DFT results

Formula	Space group	System	Theory	Remark	Result	experiment
Ag5CuO2Te	P4/mmm	-	DFT (PBEsol)	-	volume 19 A^3/atom	-
Ti5FeSn2O	Cm	-	DFT (r2SCAN)	-	crystal density 6.441 g/cm^3; nearest-neighbor distance averaged over all atoms 2.262 Å; a 9.992 Å; length of lattice vector b 5.964 Å; c-axis length 4.749 Å; β (conventional cell) 91.80 °	-
Fe4MnV5	P4/mmm	(001) biaxial strain, ε = -1.5%	DFT (r2SCAN)	doubtful	calculated E_gap 0.0 eV	-
PY5	R-3m	-	DFT (r2SCAN)	-	K_0 43 GPa	-
Mg8Se16Si3Ti	Pm	-	DFT (r2SCAN)	-	volume 24 A^3/atom	-
Mg2AgAuSe4	Cmmm	-	MACE-MPA-0 (machine-learned potential)	-	minimum optical phonon frequency ω_min at the Γ point (imaginary modes negative) 24.91 cm-1	-
Mg2PbS4Sn	P2/m	-	M06-SX	-	calculated minimum direct band gap 1.806 eV	-
Br4C6O6Ru2	C2/m	at a pressure of 8 GPa	HSE06+D3	-	a 9.682 Å; length of lattice vector b 6.854 Å; c-axis length 8.646 Å; crystal density 4.168 g/cm^3; nearest-neighbor distance averaged over all atoms 1.520 Å; distance from bromine to the closest atom in its first coordination shell 2.511 Å	-
AgGaPdPt	P4mm	-	HSEsol	-	calculated E_gap 0.0 eV	-
RhAgCu2	Pmm2	-	DFT (PBEsol)	-	DOS within ~0.2 eV of E_F 0.710 states/eV per atom	-
NbHfPt2Se8	C2/m	-	HSEsol	-	DOS within ~0.4 eV of E_F 0.205 states/eV per atom	-
BiLi9Sb2	Immm	(001) biaxial strain, ε = -0.75%	DFT (r2SCAN)	-	direction-averaged hole mass m_h (harmonic mean) 0.275 m0; strain energy per atom 0.576 meV/atom; average in-plane normal stress (+ tensile, − compressive) -0.697 GPa	-
S3SeTe4Ti4	P3m1	-	r2SCAN+rVV10	doubtful	DOS within ~0.4 eV of E_F 0.626 states/eV per atom	-
C8H6Se2	P21/c	at a pressure of 6 GPa	r2SCAN+D3(BJ)	-	calculated E_gap 2.1 eV	-
zinc-blende MgSe	F-43m	+1.5% biaxial strain in the (001) plane	DFT (r2SCAN)	-	onset of the high-absorption region (α ≥ 10/μm) 4.474 eV; reflectance R at λ = 589 nm 14.18 %; refractive index at 589 nm 2.208; optical extinction coefficient at a wavelength of 589 nm 0.000; refractive index at 193 nm 1.916; optical extinction coefficient at a wavelength of 193 nm 1.747	unstrained MgSe (phase not stated): refractive index = 2.44 (at 589 nm)
La4O7Pd	C2/m	-	DFT (r2SCAN)	-	distance from oxygen to the closest atom in its first coordination shell 2.030 Å; distance from oxygen to the furthest atom in its first coordination sphere 2.502 Å	-
AgInS2	P3m1	on the lattice of AgInSe2	DFT (PBEsol)	-	nearest-neighbor distance averaged over all atoms 2.515 Å; ⟨d_NN⟩ (S site, 4-fold coordination) 2.634 Å	-
Cu2In3Ti3	P-62m	-	SevenNet-0 (machine-learned potential)	-	polycrystalline shear modulus in the Voigt-Reuss-Hill approximation 20.34 GPa; polycrystalline Young's modulus (Hill) 56.95 GPa; elastic stiffness constant C11 130.0 GPa; elastic stiffness constant C12 82.84 GPa; elastic stiffness constant C13 85.28 GPa; elastic stiffness constant C33 100.1 GPa	-
IrMgSc2	P4/mmm	-	DFT (PBEsol)	-	formation enthalpy -0.5 eV atom⁻¹	-
CuHfZr	I4mm	-	MS2	-	DOS within ~0.2 eV of E_F 0.545 states/eV per atom; average electron speed at the Fermi level 3.828 10⁵ m/s	-
Hg3Te5Zn2	I-4m2	-	DFT (PBEsol)	-	volume 32 A^3/atom	-
B4BiAsSb2	Amm2	+0.8% biaxial strain in the (001) plane	DFT (PBEsol)	-	optical transition energy (median) 4.456 eV; strain energy per atom 1.322 meV/atom; average in-plane normal stress (+ tensile, − compressive) 1.677 GPa	-
Ag2AlInS2Te2	C2	-	DFT (r2SCAN)	-	volume 27 A^3/atom	-
N2Ti3Zn	P63/mmc	-	PET-MAD-S 1.6 (machine-learned potential)	-	volume 12 A^3/atom	-
La4Zn4InGa3	Pm	-	hybrid DFT (HSE06)	-	volume 24 A^3/atom	-
C16H4Cl4As4	P-1	at 1.5 GPa	rVV10	-	volume 14 A^3/atom	-
Cd6Pb2SSe7	Cm	-	hybrid DFT (HSE06)	-	average Cd-site bond length (first coordination sphere) 2.840 Å	-
tausonite (strontium titanium trioxide)	-	+1.5% [001]/[110] shear strain	vdW-DF-C09	-	conduction-band effective mass 0.55 m0	SrTiO3 (Pm-3m): electron mass = 1.5 mₑ (a cyclotron mass, at a low temperature, by quantum oscillations, on electron-doped single crystals)
HfZr3S4Se4	P3m1	-	rev-vdW-DF2	-	volume 24 A^3/atom	-
AgF6Rb2Tl	Fm-3m	-	MACE-MPA-0 (machine-learned potential)	-	volume 20 A^3/atom	-
BaFe2O5Y	P4/mmm	-	HSE12s	not the ground state	DOS within ~0.2 eV of E_F 0.057 states/eV per atom; spin polarization near the Fermi level -100 %; maximum spin magnetic moment on a single atom 4.033 Bohr magnetons	-
GaIn4PSb4	Imm2	-	N12	-	formation enthalpy -0.1 eV atom⁻¹	-